Simulation summary

* manganese(II) iodide in P-3m1, 2D sheet, 2 layers: rev-vdW-DF2 (remark: not the ground state) theoretical E_g 0.88 eV; vs experiment: MnI2 (P-3m1): band gap 4.4 eV (film, 1 layer, scanning tunnelling microscopy and spectroscopy)
* phenacite-type germanium nitride (0001) surface, 7.8 Å film: HSE06@PBE theoretical E_g 1.77 eV
* MoSeTe in P-3m1, 2D sheet, 1 layer: HSE06@PBE theoretical E_g 1.83 eV
* ordered Ba1.5Sr0.5ZrSnO6 in I4mm: PBE0+D3(BJ) theoretical E_g 4.87 eV
* mercury telluride, (110)-oriented film, about 12 Å thick, with S for the outermost Te: GGA-PBEsol (remark: doubtful: the gap is so narrow that the bands may be crossed or inverted) theoretical E_g 0.06 eV
* 2H-tungsten ditelluride: rev-vdW-DF2 theoretical E_g 0.75 eV; vs experiment: WTe2 (1T', 6-layer polytype): band gap 0.06 eV (quantum spin Hall monolayer on bilayer graphene/6H-SiC, scanning tunneling spectroscopy)
* SbVTe4 (1 0 0) surface in Pmn2_1, 3.6 Å film: GGA-PBE theoretical E_g 0.61 eV
* HfO2 in Pbca, (001) surface, 10.1 Å film: PBE0@PBE theoretical E_g 6.20 eV; vs experiment: bulk HfO2 (phase not stated): band gap 5.9 eV
* AsP in C2, 2D sheet, 2 layers: HSEsol theoretical E_g 0.79 eV; vs experiment: bulk AsP (alloy, Cmce): band gap 0.23 eV (FTIR absorption)
* ordered Mg0.5Zn0.5Se in P-4m2: GGA-PBE theoretical E_g 1.73 eV
* cubic strontium fluoride: r²SCAN theoretical E_g 7.60 eV
* Fe2P-type Pt2Ge (10-10) surface in P-62m, 5.9 Å film: r²SCAN theoretical E_g 0.00 eV
* lead iodide in P6_3mc, 2D sheet, 1 layer: HSE06@PBE theoretical E_g 3.26 eV; vs experiment: bulk PbI2 (4-layer polytype, P63mc): band gap 2.56 eV (4.2 K)
* Hf2TiSnS8 in Pm: HSE03 theoretical E_g 0.77 eV
* TiWO5 (1 0 0) surface in Pmn2_1, 3.8 Å film: HSE03 theoretical E_g 4.00 eV
* Sb4SeTe5 in Cm: PBE0@PBE (remark: doubtful: the step to a band edge, which was taken from another method's bands, may not hold here) theoretical E_g 0.33 eV
* ordered ZnS0.8Te0.2 (1 0 0) surface in I-4m2, 4.0 Å film: GGA-PBE theoretical E_g 1.75 eV
* normal spinel magnesium orthostannate in Fd-3m: HSE theoretical E_g 3.75 eV
* ordered In0.5Ga0.5Se in R3m, 2D sheet, 1 layer: HSE06@PBE theoretical E_g 2.33 eV
* ordered Al0.5Ga0.5Cl3 in C2: HSE06@PBE theoretical E_g 5.07 eV
* AsSbSe2Te in R3m, 2D sheet, 1 layer: HSE06@PBE theoretical E_g 1.28 eV
* indium monotelluride in P-6m2: HSE06@PBE theoretical E_g 0.87 eV; vs experiment: InTe (tetragonal TlSe-type, I4/mcm): band gap 0.4 eV (77 K, scanning tunnelling spectroscopy)
* AlB3P4 in P-43m: HSE theoretical E_g 1.63 eV
* Li7Ag2N3 in R-3m: HSE theoretical E_g 1.52 eV